First-principles data

PBE predicts that CuBiTeSe [Pmc21] (+2% biaxial strain in the (100) plane) has a cell volume per atom of 30.2 Å³ per atom.
PBEsol predicts that tetragonal GaSc$_2$InN$_4$ [No. 123] has a cell volume per atom of 11.3 Å³ per atom.
PBEsol predicts that orthorhombic RuCuAl$_{12}$ [No. 38] has a cell volume per atom of 15.6 Å³ per atom.
PBE gives monoclinic K$_4$Sb$_3$Br$_3$ [No. 8] a cell volume per atom of 38.9 Å³ per atom.
PBEsol gives monoclinic GeSiN$_2$O [No. 4] ([010] axis strained uniaxially by -2%) a cell volume per atom of 12.8 Å³ per atom.
r2SCAN predicts that monoclinic Cd$_5$ZnS$_5$Se [No. 3] ([001] axis strained uniaxially by +3%) has a cell volume per atom of 25.0 Å³ per atom.
LAK gives tetragonal Zr$_2$GeSiS$_2$ [No. 115] (+0.8% biaxial strain parallel to (001)) a cell volume per atom of 18.2 Å³ per atom.
MACE-MPA-0 (machine-learned potential) predicts that hexagonal LiMnF$_3$ [No. 182] (remark: not the ground state) has a cell volume per atom of 11.6 Å³ per atom.
PBEsol gives orthorhombic Nb$_3$CrN$_4$ [No. 44] (pressurized to 3 GPa) a cell volume per atom of 9.9 Å³ per atom.
PBE predicts that epsilon-ZrH$_2$ [No. 139] has a cell volume per atom of 9.2 Å³ per atom. Experimentally, ZrH2 (I4/mmm) has a volume of 9.25 Å³/atom (diffraction).
r2SCAN gives monoclinic ordered Si$_{0.5}$Ge$_{0.5}$ [No. 6] a cell volume per atom of 21.4 Å³ per atom.
PBE predicts that rutile GeO$_2$ ([001] axis strained uniaxially by -1%) has a cell volume per atom of 9.9 Å³ per atom. Experimentally, unstrained GeO2 (P42/mnm) has a volume of 9.26 Å³/atom (diffraction).
MACE-MPA-0 (machine-learned potential) gives orthorhombic ordered NiGe$_{0.5}$Si$_{0.5}$ [No. 26] ([001] axis strained uniaxially by +1%) a cell volume per atom of 12.9 Å³ per atom.
r2SCAN gives hexagonal NbB$_2$ ([1$\bar{1}$00] axis strained uniaxially by +0.5%) a cell volume per atom of 9.3 Å³ per atom.
MEAM (force field) gives wurtzite AlN ([0001] axis strained uniaxially by +2%) a cell volume per atom of 10.5 Å³ per atom. As measured, unstrained AlN (P63mc) has a volume of 10.43 Å³/atom (diffraction).
MACE-MPA-0+D3(BJ) (machine-learned potential) gives monoclinic SiO$_2$ [No. 5] a cell volume per atom of 17.2 Å³ per atom. When SiO2 (P3221) is measured, the volume is 12.56 Å³/atom (diffraction).
PET-OMat-S (machine-learned potential) gives tetragonal ordered Ga$_{0.5}$Al$_{0.5}$Sb [No. 115] a cell volume per atom of 30.1 Å³ per atom.
PBE+U predicts that MnHg2F6 [P42/mnm] has a cell volume per atom of 16.2 Å³ per atom.
SevenNet-0 (machine-learned potential) gives tetragonal LiBSiO$_4$ [No. 82] a cell volume per atom of 9.7 Å³ per atom. Measurements on it find a volume of 9.29 Å³/atom (diffraction).
PBE gives Tb8CoGa3 [P63mc] a cell volume per atom of 25.5 Å³ per atom.
LDA predicts that SnPb3 [P3m1] (at 1 GPa) has a cell volume per atom of 36.8 Å³ per atom.
r2SCAN predicts that cubic ordered Zr$_{0.75}$Hf$_{0.25}$O$_2$ [No. 215] has a cell volume per atom of 11.1 Å³ per atom.
r2SCAN predicts that orthorhombic Ga$_6$AlSb$_7$ [No. 44] has a cell volume per atom of 29.0 Å³ per atom.
SevenNet-0+D3(BJ) (machine-learned potential) predicts that alpha-GaPO4 [P3121] (-0.75% biaxial strain in the (0001) plane) has a cell volume per atom of 12.8 Å³ per atom. When unstrained GaPO4 (P3121) is measured, the volume is 12.74 Å³/atom (293 K, diffraction).